Calculated properties

Q: What does HSEsol give for BaCuSe$_2$ [P4/nmm, tetragonal]?
A: The calculated energy gap is 0.00 eV.

Q: What does DD-r2SCANH with spin-orbit coupling give for kesterite Cu$_2$ZnGeSe$_4$?
A: The calculated energy gap is 1.09 eV.
Measurements on it find a band gap of 1.38 eV (powder, diffuse reflectance).

Q: What does r2SCAN+rVV10 give for NaZnAs [P4/nmm, tetragonal]?
A: The calculated energy gap is 0.95 eV.

Q: What does hybrid DFT (HSE06) give for orthorhombic PbTm2S4 [Pnma, no. 62] (remark: 4f levels left out)?
A: The calculated energy gap is 3.10 eV.